GFN1-xTB (tight binding) predicts that AlGaInP3 (P3m1) (+1.6% uniaxial deformation along [0001]) has a total energy per atom referenced to zero strain of 2.102 meV per atom and a tension-positive uniaxial stress of 1.813 GPa.

PBEsol predicts that NiAs-type SnCu (P63/mmc) (-1.2% biaxial strain in the (0001) plane) has an average DOS within approximately ±0.2 eV of the Fermi level of 0.313 states/eV per atom, a Fermi velocity averaged over the Fermi surface of 11.23 10⁵ m/s, a Drude plasma energy ħω_p averaged over directions of 8.234 eV, a free-carrier plasma energy in the ab plane of 8.581 eV, a ħω_p,c of 7.493 eV and a (ρλ)_avg over directions of 8.959 10⁻¹⁶ Ω m².

revTPSS gives β-trilithium antimonide (+1% uniaxial deformation along [111]) a total energy per atom referenced to zero strain of -0.209 meV per atom and a tension-positive uniaxial stress of 1.057 GPa.

PBE predicts that Cu2O3Zn (P-3m1) has an average DOS within approximately ±0.2 eV of the Fermi level of 0.686 states/eV per atom.

PBE predicts that Al2CuPt (P2/m) has a ΔE_f of -0.48 eV atom⁻¹.

PET-OMAD-S (machine-learned potential) gives tripotassium arsenide (P6_3/mmc) a G_Hill of 6.55 GPa, an aggregate Young's modulus Y (VRH) of 16.89 GPa, an elastic constant C11 of 23.63 GPa, an elastic constant C12 of 11.95 GPa, an elastic constant C13 of 4.71 GPa and an elastic constant C33 of 30.29 GPa.

PET-OMat-S (machine-learned potential) gives C2SiTa (P-6m2) an elastic constant C44 of 62.11 GPa and a Hill-averaged Poisson ratio of 0.396.

PBEsol gives rhombohedral barium titanium oxide (+1.5% uniaxial deformation along [0001]) a cell parameter a of 5.625 Å, a unit cell dimension c of 7.027 Å, a theoretical density of 6.033 g/cm3, an average nearest-neighbor distance of 2.058 Å, a shortest bond length from Ba to its first coordination sphere of 2.772 Å and a maximum first-shell bond length around barium of 2.931 Å. In experiments on unstrained BaTiO3 (P4mm), the density is 6 g/cm³ (300 K). In experiments on unstrained BaTiO3 (R3m), a = 5.656, c = 6.953 Å (diffraction).

GW (G₀W₀@PBE) gives InGaAl2N4 (I-4) a calculated band-gap energy of 3.28 eV.

HSE06@PBE predicts that AlAs2B (P-4m2) (+1% uniaxial deformation along [100]) has a calculated min. direct gap of 1.266 eV.

MACE-MPA-0 (machine-learned potential) gives BaGaHSn (P3m1) (fixed SrGaSnH cell) a min. optical phonon freq. at Γ (imag. as negative) of 108.2 1/cm.

r2SCAN predicts that zinc-blende ZnS has a m_h* (harmonic average over directions) of 0.399 m_0. In the lab, ZnS (F-43m) shows a hole mass of 0.59 m_e (zincblende, 300 K).

WC predicts that half-Heusler NiSbY (under biaxial strain of +3.6% in the (001) plane, other dimensions fixed) (remark: doubtful: the gap is so narrow that the bands may be crossed or inverted) has a calculated band-gap energy of 0.13 eV.

SevenNet-l3i5 (machine-learned potential) gives C3HfTa2 (I4/mmm) a volume per atom of 11.7 Å³/atom.

WC gives AlB2-type yttrium diboride ((10-10) biaxial strain, ε = +0.75%) a volume per atom of 12.0 Å³/atom. As measured, unstrained YB2 (P6/mmm) has a volume of 11.98 Å³/atom (diffraction).

PBEsol predicts that layered LiCoO2 (R-3m) (-3% biaxial strain in the (10-10) plane, other dimensions held) (remark: doubtful) has a m_h* (harmonic average over directions) of 3.557 m_0 and a mean in-plane normal stress in the tension-positive convention of -12.96 GPa.

PET-OMAD-S (machine-learned potential) predicts that AlN2W (P3m1) has a ΔE_f of -0.77 eV atom⁻¹.

PET-MAD-S 1.6 (machine-learned potential) predicts that wurtzite indium(III) nitride (P6_3mc) ((0001) biaxial strain, ε = -3%) has a total energy per atom referenced to zero strain of 23.87 meV per atom and a mean in-plane normal stress in the tension-positive convention of -8.461 GPa.

LDA gives löllingite (iron diarsenide) (-3% uniaxial deformation along [100]) (remark: doubtful: the gap is so narrow that the bands may be inverted) a m_h* (harmonic average over directions) of 1.672 m_0.

PBE+D3(BJ) predicts that ZnO (F-43m) (-1.2% uniaxial strain along [110]) has a calculated band-gap energy of 0.63 eV. Experiment gives unstrained ZnO (zinc blende, F-43m) a band gap of 3.27 eV.

r2SCAN predicts that Mo2NbCN2 (I4mm) has a ΔE_f of -0.41 eV atom⁻¹.

PBEsol predicts that AgScSe2 (P-3m1) has a min. optical phonon freq. at Γ (imag. as negative) of 63.21 1/cm, a direction-averaged lattice contribution to the thermal conductivity at room temperature of 1.220 W/m-K, an in-plane (⊥ c) lattice thermal conductivity at room temperature of 1.361 W/m-K, a phonon thermal conductivity along the c-axis at room temperature of 0.938 W/m-K and a Tr(κ_L)/3 at room temperature with zero isotopic mass variance of 1.222 W/m-K.

AM05 gives NbSiV (P3m1) a calculated band-gap energy of 0.00 eV.

HSE06@PBE gives cubic gallium(III) phosphide a calculated band-gap energy of 2.24 eV. As measured, GaP (F-43m) has a band gap of 2.34 eV (zinc blende, 10 K).